Calculated properties

orthorhombic MnCoGe2 (Pmn21, orthorhombic); GGA-PBE; enthalpy of formation -0.10 eV/atom
rhombohedral ScNiAl4Si2 (R-3m, rhombohedral); r2SCAN meta-GGA; enthalpy of formation -0.43 eV/atom
hexagonal KZnAs (P-6m2, hexagonal); r2SCAN meta-GGA; enthalpy of formation -0.60 eV/atom
BaCdOS (Pnma); r2SCAN meta-GGA; enthalpy of formation -1.87 eV/atom
triclinic Tl2SiSe3 (P-1, triclinic); HSEsol; enthalpy of formation -0.52 eV/atom
ScAl2Cr3S8 (R-3m); r2SCAN meta-GGA; enthalpy of formation -1.26 eV/atom
Mg3Hf4Al6 (P6/mmm); r2SCAN meta-GGA; enthalpy of formation -0.21 eV/atom
D024 ZrPt3 (P63/mmc); GGA-PBE; enthalpy of formation -1.05 eV/atom; vs observed: formation enthalpy = -552 kJ/mol, or -1.43 eV/atom (298 K)
orthorhombic Sc3Cu4Si2B2 (Immm, orthorhombic); r2SCAN meta-GGA; enthalpy of formation -0.46 eV/atom
monoclinic Sb2OSe2 (C2/m, monoclinic); vdW-DF-cx; enthalpy of formation -0.61 eV/atom
orthorhombic VF3 (Imma, orthorhombic); r2SCAN meta-GGA; enthalpy of formation -3.23 eV/atom; vs observed: VF3 (R-3c): formation enthalpy = -1263 kJ/mol (quoted experimental enthalpy)
triclinic K2Ca3Ge8 (P1, triclinic); r2SCAN meta-GGA; enthalpy of formation -0.40 eV/atom